First-principles data

Q: What does AM05 give for face-centered cubic Ru?
A: The average volume per atom is 13.3 Å3/atom.
As measured, Ru (P63/mmc) has a volume of 13.57 Å³/atom (diffraction).

Task: estimate the DFT (LDA) result for a sheet of Mo3S4Se2 (remark: doubtful).
Answer: ionization potential 6.21 eV

Q: What does DFT (LDA) give for La3YFe4O12 (Im-3m)?
A: The calculated bandgap energy is 0.00 eV.

Q: What does DFT-PBEsol give for Hg3Sb (Pmmm) (at a pressure of 2 GPa)?
A: The calculated density is 12.76 g/cm3 and the change in cell volume is -3.671 %.

Task: estimate the DFT-PBEsol result for ordered GaP0.5As0.25Sb0.25 (I-4).
Answer: harmonic mean of the directional hole effective masses 0.145 mₑ

Task: estimate the rVV10 result for Si7C9 (Pmm2) (at a pressure of 1 GPa).
Answer: average volume per atom 13.6 Å3/atom

Q: What does PET-OMat-S (machine-learned potential) give for MnFe5 (P2/m) (+0.5% biaxial strain in the (010) plane)?
A: The average volume per atom is 11.3 Å3/atom.

Task: estimate the HSE06@PBE result for hexagonal Ge2Sb2Te5 (P-3m1) (remark: doubtful: the k-points may have missed a band edge, or a crossing of bands).
Answer: calculated bandgap energy 0.45 eV
As measured, Ge2Sb2Te5 (P-3m1) has an optical gap of 0.5 eV (hexagonal).